Computed values

r2SCAN+rVV10 gives CsAgF6 (R-3) a calculated energy band gap of 2.1 eV.

r2SCAN+rVV10 gives BaPtN (Cmcm) (remark: the magnetic order is undecided) a site magnetic moment (max.) of 0.15 μB, a saturation magnetization of 0.05 T, a Fermi-level spin polarization magnitude of 3 % and a lowest energy among non-FM spin configurations, referenced to FM of 3 meV per magnetic atom.

r2SCAN predicts that RbKPd (Fmmm) has a density ρ of 3.51 g cm⁻³ and a crystal binding energy relative to isolated atoms of 1.75 eV per atom.

r2SCAN+rVV10 predicts that Tl2WBr6 (I4/m) has an atomic volume of 30 A^3/atom.

r2SCAN+rVV10 gives half-Heusler TaRuSb a calculated energy band gap of 0.9 eV.

r2SCAN gives Li3Co5O8 (R-3m) a site magnetic moment (max.) of 2.48 μB and a saturation magnetization of 0.00 T.

r2SCAN predicts that Ba2Sr2Ni3O9 (C2) has a density ρ of 5.99 g cm⁻³, an E_hull (compound itself excluded from the hull) of 45 meV per atom and a crystal binding energy relative to isolated atoms of 5.03 eV per atom.

r2SCAN predicts that silver tetrachloroaurate (AgAuCl4) (P2_1/c) has a magnetization M of 0.0 μ_B/atom.

HSEsol predicts that CdSi2S5 (C2) has a magnetization M of 0.0 μ_B/atom.

r2SCAN gives LiSc2NiSi2 (P-62m) a density ρ of 3.69 g cm⁻³, an E_hull (compound itself excluded from the hull) of 42 meV per atom, a crystal binding energy relative to isolated atoms of 4.65 eV per atom and a DOS at the Fermi level of 0.46 per eV per atom.

PBE predicts that Re3Te2S2Cl (P-1) has a formation energy of -0.4 eV per atom.

PBEsol+DMFT at 600 K, paramagnetic gives Mn3O5 (P2/m) (double counting: following, kelvin: 600) a paramagnetic bandgap E_g calculated with DMFT of 1.3 eV, a maximum single-axis long-lived local moment of the paramagnetic phase from DMFT of 3.9 μB and a maximum instantaneous local moment along a single axis (DMFT) of 3.94 μB.

r2SCAN+rVV10 gives V2MoO8 (P1) (no spin) a density ρ of 3.77 g cm⁻³ and a crystal binding energy relative to isolated atoms of 5.82 eV per atom.

the learned potential PET-MAD (on structures that it relaxed and DFT didn't) gives LiTlCl2 (I4/mcm) (ion: Li, by: vacancy) a MLIP energy barrier for lithium migration via the vacancy mechanism of 0.39 eV and a ML-potential V_Li diffusion barrier E_mig for transport in all three directions of 1.03 eV.

an independent-particle absorption spectrum (r2SCAN+rVV10, shifted to HSE06's gap) predicts that Tl2AgVS4 (Fddd) (gap: HSE06, wavelength: 589, thickness: 500) has a calculated absorption onset offset E_onset − E_g of 0.26 eV, a spread of the absorption onset energy E_onset between polarisations of 0.28 eV, an abs. coeff. (589 nm) of 0.39 per μm, a theoretical maximum solar cell efficiency for a film 500 nm thick of 16.3 %, a real part of the complex refractive index at 589 nm of 3.14 and a birefringence at a wavelength of 589 nm of 0.178.

PBE gives KAgSe (I4/mmm) a formation energy of -0.7 eV per atom.

QSGW with the vertex predicts that Cu2HgSiS4 (I-4) has a QP energy gap at the vertex-corrected QSGW level of 2.07 eV and a vertex-corrected QSGW direct band gap of 2.07 eV.

r2SCAN+U predicts that Li4Ni3Fe4O11 (I4mm) has a site magnetic moment (max.) of 3.78 μB, a saturation magnetization of 0.00 T, a Fermi-level spin polarization magnitude of 0.0 % and a lowest energy among non-FM spin configurations, referenced to FM of -135 meV per magnetic atom.

r2SCAN+U+rVV10 predicts that potassium trichloronickelate(II) (KNiCl3) (Pnma) has a site magnetic moment (max.) of 1.65 μB, a saturation magnetization of 0.00 T and a lowest energy among non-FM spin configurations, referenced to FM of -109 meV per magnetic atom.

r2SCAN predicts that Os2IrAl5 (P4/mmm) (spin-restricted) has a bulk elastic modulus of 210 GPa.

a Pourbaix diagram (r2SCAN, with tabulated energies of ions and oxides) gives Th6GeSi2 (I4/mcm) (pH: 7) a Gibbs free energy relative to the stable Pourbaix phases at 1.23 V and pH 7 of 10.11 eV per atom, a dissolved plus gaseous atom fraction on an O- and H-free basis (pH = 7, E = 1.23 V) of 33 % and a volume ratio of oxygen-containing solid products to the parent phase at pH 7 and 1.23 V of 1.1.

HSE06 predicts that Cs2ThMoO6 (Fm-3m) has a calculated energy band gap of 3.1 eV.

PBE predicts that LaSn (Cmcm) has a formation energy of -0.8 eV per atom.

r2SCAN predicts that Ra2SrMoO6 (C2/m) has a density ρ of 7.44 g cm⁻³ and a crystal binding energy relative to isolated atoms of 5.56 eV per atom.

r2SCAN predicts that sodalite-type Sr4Al6O12S has a formation energy of -3.2 eV per atom.

r2SCAN+U gives TiTaO4 (Cmmm) a magnetization M of 0.0 μ_B/atom.

HSE06 gives Sr5Sm2O8 (P-3m1) (remark: 4f levels left out) a calculated energy band gap of 5.0 eV.

r2SCAN gives Sc5NiPb3 (P6_3/mcm) a site magnetic moment (max.) of 0.26 μB, a saturation magnetization of 0.00 T, a Fermi-level spin polarization magnitude of 0.0 % and a lowest energy among non-FM spin configurations, referenced to FM of -6 meV per magnetic atom.

r2SCAN+rVV10 predicts that PtPS (C2/c) has a density ρ of 7.78 g cm⁻³, an E_hull (compound itself excluded from the hull) of 7 meV per atom and a crystal binding energy relative to isolated atoms of 4.86 eV per atom.

In experiments on CdTe (F-43m), the band gap is 1.5 eV (zinc blende) and the density is 5.86 g/cm³ (cubic). HSEsol predicts that zinc blende cadmium(II) telluride (F-43m) has a calculated smallest valence-to-conduction band separation at the same k-point of 1.49 eV, a density ρ of 5.84 g cm⁻³ and an E_hull (compound itself excluded from the hull) of -317 meV per atom.

r2SCAN gives LuAuBi (P6_3/mmc) a magnetization M of 0.0 μ_B/atom.

Experiment gives FeF3 (R-3c) a formation enthalpy of -1039 kJ/mol. PBE+U gives ferric fluoride (FeF3) (Immm) a formation energy of -2.4 eV per atom.